DFT results

Q: What does HSE06 give for monoclinic ordered Hf0.75Zr0.25PdGe [Cm] (ε = +1% along [100], all other strain components zero)?
A: The electronic density of states near the Fermi level (within about 0.4 eV) is 0.205 states/eV per atom.

Q: What does PBEsol give for monoclinic Al5 As2 Ga1 P4 [Cm] (biaxially strained by -1% in the (001) plane)?
A: The reciprocal of the direction-averaged inverse hole effective mass is 0.351 mₑ, the strain energy is 1.968 meV/atom and the direction-averaged in-plane stress σ_ip (positive for tension) is -1.473 GPa.

Q: What does HSE06 give for orthorhombic C1 N4 Si2 [Aea2] (-0.5% uniaxial deformation along [010])?
A: The distance from nitrogen to the furthest atom in its first coordination sphere is 1.728 Å and the average transverse strain is 0.240 %.

Measurements on C10H12N2O8S2 (P-1) at ambient pressure find a volume of 10.53 Å³/atom (diffraction).
Q: What does r2SCAN+D3(BJ) give for triclinic C10H12N2O8S2 [P-1] (at a pressure of 2 GPa)?
A: The average volume per atom is 9.2 Å³/atom.

Q: What does v2-sregTM give for orthorhombic Al4 C1 O4 [Cmc2_1] (ε = +1% along [100], all other strain components zero)?
A: The median optical excitation energy is 9.026 eV.

As measured, Bi2 Ge1 Te4 (R-3m) has a volume of 29.61 Å³/atom (diffraction).
Q: What does PBEsol give for tetragonal Bi2 Ge1 Te4 [I-4m2]?
A: The average volume per atom is 32.3 Å³/atom.

Task: estimate the PBEsol result for tetragonal Bi1 Ni1 Pd6 [P4/mmm] (-1% uniaxial deformation along [001]).
Answer: strain energy 0.171 meV/atom and uniaxial stress (tension positive) -0.487 GPa

Q: What does HSE06 give for tetragonal Hg1 Se1 Sn1 Te1 [I-4m2]?
A: The calculated bandgap is 0.00 eV.

Q: What does r²SCAN give for MnPd5Bi [P4/mmm] (spins up-up-down)?
A: The largest on-site spin moment is 4.230 μB.

Q: What does PBEsol give for rhombohedral Ag2 Co2 Cu3 [R3m]?
A: The magnetic moment per atom is 0.47 Bohr magnetons per atom.

Q: What does PBEsol give for orthorhombic Ag1 Co1 Cu1 Ir1 [Pmm2]?
A: The lowest zone-center optical phonon frequency (negative if imaginary) is 85.09 cm⁻¹.

Task: estimate the LDA result for tetragonal Cs1 O4 Rb2 Re1 [I-4].
Answer: average volume per atom 20.1 Å³/atom

Task: estimate the PBEsol result for Ta5Pb2C3 [R-3m].
Answer: formation energy -0.31 eV per atom

Task: estimate the r2SCAN+SOC result for AuBiTe [C2/c] (on the lattice of AuSbTe).
Answer: calculated lowest direct band-gap energy E_dir 0.523 eV

Q: What does SevenNet-0 (machine-learned potential) give for BaHSI [P63mc]?
A: The single-crystal elastic constant C44 is 1.94 GPa, the Poisson's ratio (Voigt–Reuss–Hill average) is 0.401, the longitudinal wave velocity of the polycrystalline aggregate is 2.261 km s⁻¹, the speed of sound (shear waves, polycrystal) is 0.921 km s⁻¹ and the Θ_D (elastic) is 95.11 K.

Task: estimate the HSE06+D3(BJ) result for monoclinic Se6 Ta1 Ti2 [C2/m].
Answer: calculated bandgap 0.00 eV